First-principles data

Calculations on B2 MgAg (12 GPa) with PBEsol yield a lattice constant a of 3.151 Å, a density of 7.017 g/cm³, a mean distance to the nearest neighbour of 2.729 Å, a shortest distance from Ag to its first shell of neighbours of 2.729 Å, a longest distance from Ag to its first shell of neighbours of 2.729 Å and a change in volume of -11.53 %. As measured, MgAg (beta', Pm-3m) at ambient pressure has a density of 6.05 g/cm³ (single crystal, 250 K). As measured, MgAg (B2, Pm-3m) at ambient pressure has a = 3.32 Å.

With r2SCAN, we obtain for Na2CO3 (C2/m) (-1% biaxial strain in the (010) plane) a lattice constant a of 8.709 Å, a lattice constant b of 5.307 Å, a lattice constant c of 5.867 Å, a density of 2.668 g/cm³, a mean distance to the nearest neighbour of 1.653 Å and a shortest distance from Na to its first shell of neighbours of 2.257 Å. Experimentally, Na2CO3 (C2/m) has a = 8.92, b = 5.245, c = 6.05 Å (single crystal, 295 K, single-crystal X-ray diffraction, on the paper's own axes). Experimentally, unstrained Na2CO3 (C2/m) has a density of 2.533 g/cm³ (given as specific gravity).